Ca2 Se2 Te1 (I4/mmm)
functional: PBE0
onset energy of strong light absorption (abs. coeff. 10/μm): 3.003 eV
reflectivity at 589 nm: 23.55 %
real part of the complex refractive index at 589 nm: 2.885
extinction coefficient k at 589 nm: 0.000
real part of the complex refractive index at 193 nm: 1.866
extinction coefficient k at 193 nm: 1.504

Ti3Nb3Ir2 (Pmm2)
functional: DFT (LDA)
calculated energy band gap: 0.00 eV

Cu3 Fr1 S2 (P-3m1)
functional: DFT-PBEsol
m_e*: 0.44 m₀

Al5 As3 In1 P3 (P3m1), -2.25% uniaxial strain along [11-20]
functional: DFT-HSE06
lattice parameter a: 3.985 angstrom
c lattice constant: 19.66 angstrom
calculated density: 3.538 g/cm3
nearest-neighbor distance averaged over all atoms: 2.404 angstrom
shortest center-to-vertex distance in the In coordination polyhedron: 2.535 angstrom
longest In–neighbour distance in the first coordination sphere: 2.619 angstrom

AuCu3-type LaSn3
functional: MACE-MPA-0 (machine-learned potential)
average volume per atom: 27.7 A^3/atom
expt.: volume 27.17 Å³/atom (diffraction)

Fe3 Pb1 (P6_3/mmc), on the lattice of Fe3Sn
functional: DFT-PBEsol
electronic density of states near the Fermi level (within about 0.2 eV): 0.611 states/eV per atom
spin polarisation in the vicinity of the Fermi level: 6.51 %
maximum spin magnetic moment on a single atom: 2.217 μB

CaRh3Ge2 (P6/mmm), -1% uniaxial strain along [0001]
functional: DFT-HSE06
strain energy: 1.204 meV atom⁻¹
uniaxial stress (tension positive): -2.110 GPa

C3 Ti1 V3 (R3m), +1.5% biaxial strain in the (0001) plane
functional: DFT-r2SCAN
lattice parameter a: 3.015 angstrom
c lattice constant: 27.79 angstrom
calculated density: 5.390 g/cm3
nearest-neighbor distance averaged over all atoms: 2.046 angstrom
shortest center-to-vertex distance in the V coordination polyhedron: 1.976 angstrom
longest V–neighbour distance in the first coordination sphere: 2.160 angstrom